{"formula": "Hg3TeSe2", "sg": "Cc", "xc": "r2SCAN+rVV10", "ΔH_f [eV/atom]": -0.20}
{"formula": "Al4NiSrSi2", "sg": "R-3m", "case": "spin-orbit: if heavy", "xc": "phonons alone in r2SCAN, at 300 K", "phonon-limited electrical resistivity at 300 K (r2SCAN, including any spin-orbit correction) [μΩ·cm]": 26.87, "conduction-electron mean free path at 300 K calculated with r2SCAN plus any correction for spin-orbit interaction [nm]": 8.3}
{"formula": "PtPd2CaO6", "sg": "Cmmm", "xc": "r²SCAN", "mean atomic volume [Å³/atom]": 11.7}
{"formula": "BeZnAs2", "sg": "Pca21", "xc": "HSEsol", "ΔH_f [eV/atom]": -0.14}
{"formula": "chalcopyrite ZnGeAs2", "case": "temperature: 300", "xc": "r2SCAN+rVV10", "κ_L along the highest-κ direction at 300 K (r2SCAN, BTE) [W/(m·K)]": 21.14, "average lattice thermal conductivity κ_L at 300 K without isotope scattering (Boltzmann transport equation, r2SCAN) [W/(m·K)]": 21.16, "fractional four-phonon contribution to the inverse lifetime of heat-carrying phonons at 300 K from Boltzmann transport theory at the r2SCAN level [%]": 8.8, "phonon mean free path at 50% cumulative lattice thermal conductivity at 300 K (BTE, r2SCAN) [nm]": 242.3, "a-axis lattice thermal conductivity at 300 K (r2SCAN, phonon BTE) [W/(m·K)]": 20.26, "lattice contribution to the thermal conductivity along b at 300 K (Boltzmann transport, r2SCAN meta-GGA) [W/(m·K)]": 20.26, "lab value": "thermal conductivity 11 W/(m K) (300 K)"}
{"formula": "IrLaSb3", "sg": "Pbcm", "case": "(100) surface", "xc": "r²SCAN", "remark": "perhaps lowered by a distortion", "E_surf [J/m²]": 0.90}
{"formula": "GaInN2", "sg": "Pna2_1", "xc": "HSE06", "calculated direct gap E_g^dir [eV]": 1.72, "lab value": "In0.5Ga0.5N (alloy, wurtzite, P63mc): band gap 1.75 eV (film, 295 K, optical absorption)"}
{"formula": "SnCo2Zr2Te", "sg": "Pmc2_1", "case": "(001) surface", "xc": "r2SCAN+rVV10", "E_surf [J/m²]": 1.59}